Compound  Space group  System  measured  Functional  Remark  Result
YScTa2O8  Cm  -  -  HSE06  -  calculated smallest direct gap 5.478 eV
ordered Sn0.25Si0.75C  P3m1  biaxially strained by +0.75% in the (0001) plane  -  PBE  -  volume 12 Å³/atom
K4MnAuO5  Cmcm  -  -  PBE+U  -  largest spin moment on one atom 3.770 μB
NaCrS2  C2/m  -  -  PBE  -  mean distance from the S site to its 3 nearest neighbours 2.433 Å
SnSi6C7  R3m  biaxially strained by +2% in the (0001) plane  -  PET-OMat-S (machine-learned potential)  -  energy relative to the unstrained cell 12.82 meV/atom; mean in-plane stress, positive in tension 8.779 GPa
low kalsilite (KAlSiO4)  -  -  a = 5.16, c = 8.703 Å (kalsilite, 298 K, X-ray diffraction), density 2.61 g/cm³ (kalsilite, hexagonal, specific gravity of mineral)  PBEsol  -  lattice constant a 5.158 Å; lattice constant c 8.807 Å; density 2.588 g/cm³; mean distance to the nearest neighbour 1.832 Å; shortest distance from O to its first shell of neighbours 1.627 Å; longest distance from O to its first shell of neighbours 1.752 Å
MgCd2CoO4  R3m  -  -  PBEsol  not the ground state; doubtful  density of states within about 0.2 eV of the Fermi level 0.258 states/eV per atom; spin polarisation near the Fermi level -86.59 %
SrCaRu2O6  Imm2  uniaxial strain ∥ [100]: +1.5%, transverse dimensions constant  -  r²SCAN  -  mean distance to the nearest neighbour 2.072 Å; shortest distance from Ru to its first shell of neighbours 1.975 Å; longest distance from Ru to its first shell of neighbours 2.008 Å
vanadium(III) oxychloride (VOCl)  Pmmn  -  -  HSE06+D3(BJ)  -  net moment 0.7 μB/atom
NaCl-type ytterbium monoselenide  -  biaxially strained by +2% in the (001) plane  unstrained YbSe (Fm-3m): volume 26.09 Å³/atom (diffraction)  PET-OMat-S+D3(BJ) (machine-learned potential)  -  volume 23 Å³/atom
Ga4AlP2As3  R3m  +1% biaxial strain parallel to (0001), zero out-of-plane strain  -  PBEsol  -  calculated smallest direct gap 0.802 eV
chalcopyrite CuGaSe2  I-42d  -  band gap 1.68 eV (bulk)  WC  doubtful: the gap is so narrow that the bands may be crossed or inverted  calculated smallest direct gap 0.130 eV